Calculated properties

formula; space group; system; theory; remark; result; experimental value
Si₃Ge₂Sn; P3m1; -0.5% (0001) biaxial strain; PET-MAD-S 1.6 (machine-learned potential); -; "strain energy E_s 0.541 meV per atom; half-trace of the in-plane stress tensor (compression negative) -0.752 GPa"; -
Fe₂CoPd; P4/mmm; -4.5% (001) biaxial strain; RPBE; -; net magnetization 1.89 μ_B/atom; -
Sn₂GeSiO₈; C2; -0.5% (001) biaxial strain; MACE-MPA-0+D3(BJ) (machine-learned potential); -; "strain energy E_s 0.051 meV per atom; half-trace of the in-plane stress tensor (compression negative) -0.104 GPa"; -
open-framework Si (Si24); Cmcm; -3% biaxial strain in the (100) plane; DFT-PBEsol; doubtful: the gap is so narrow that the bands may be inverted; hole effective mass (harmonic mean over directions) 0.293 m_0; unstrained Si (phase not stated): hole mass 0.16 m_e (smallest effective mass)
Mg₄Zn₃O₇; R3̄m; +2.25% uniaxial deformation along [0001], cell otherwise fixed; DFT (LDA); -; theoretical minimum vertical band gap 2.455 eV; -
Na₂LiAlH₆; Fm3̄m; ε_[110] = +1%, uniaxial; PET-OMAD-S (machine-learned potential); -; "strain energy E_s 0.212 meV per atom; uniaxial stress (+ tensile, − compressive) 0.699 GPa"; -
YTaO₄; I4̄m2; +0.8% (001) biaxial strain; DFT-r2SCAN; -; lattice strain perpendicular to the (001) planes -0.958 %; -
W₂CrO₉; P4/mmm; -; DFT-r2SCAN; -; "near-Fermi-level density of states (DOS, window half-width ≈ 0.4 eV) 0.354 states/eV per atom; max. atomic spin moment m_s 1.470 Bohr magnetons"; -
CrBiO4; Cmcm; -; DFT-r2SCAN; -; net magnetization 0.17 μ_B/atom; -
TaGa3; I4/mmm; +2% biaxial strain in the (001) plane, other dimensions held; DFT-PBEsol; -; minimum optical phonon frequency ω_min at the Γ point (imaginary modes negative) 86.25 cm^-1; -
Li3NbO4; Pnma; -; TPSS; -; theoretical minimum vertical band gap 5.529 eV; -
Zr2Ta3; R-3m; -; EAM (force field); -; minimum optical phonon frequency ω_min at the Γ point (imaginary modes negative) 105.0 cm^-1; -
La2CH; R-3m; -; DFT-PBEsol; -; E_f -0.33 eV per atom; -
GeSiO₄; C2; -; DFT-PBE; -; mean atomic volume 15.9 Å^3/atom; -
rutile GeO₂; -; -; PBE0; -; theoretical minimum vertical band gap 3.952 eV; band gap 4.68 eV (rutile)
Zn5STe4; R3m; -; PET-MAD-S 1.6 (machine-learned potential); -; "stiffness matrix element C44 22.99 GPa; Poisson's ratio (Voigt–Reuss–Hill average) 0.285; isotropic aggregate V_P 3.957 km/s; polycrystalline transverse sound velocity 2.171 km/s; Debye temperature from elastic constants 241.1 K"; -
wurtzite InP; P63mc; -; DFT-r2SCAN; without LO-TO splitting; highest-frequency Γ mode without LO–TO splitting 332 cm^-1; InP (F-43m): highest zone-centre phonon 304 cm⁻¹ (at room temperature, by Raman scattering, on a single crystal)
PbCaFeBiO6; F-43m; -; revTPSS; doubtful; "near-Fermi-level density of states (DOS, window half-width ≈ 0.2 eV) 0.233 states/eV per atom; near-E_F spin polarization -78.21 %"; -
W4Se7Te; Pm; -; HSE06@PBE; -; theoretical band gap 1.35 eV; -
AgIn; P4/mmm; +3.6% (001) biaxial strain; PW91; doubtful; average Fermi velocity 11.14 10⁵ m/s; -
MnFePtNi; Pmmm; -; rSCAN; doubtful; average Fermi velocity 4.638 10⁵ m/s; -
GaN; -; -; PBE+D3(BJ); -; mean atomic volume 11.5 Å^3/atom; volume 11.52 Å³/atom (diffraction)
In3GaTe4; P3m1; -2% biaxial strain in the (0001) plane; TASK; -; hole effective mass (harmonic mean over directions) 0.310 m_0; -
BaPbHf₂O₆; Pmm2; -; SevenNet-l3i5 (machine-learned potential); -; minimum optical phonon frequency ω_min at the Γ point (imaginary modes negative) -59.10 cm^-1; -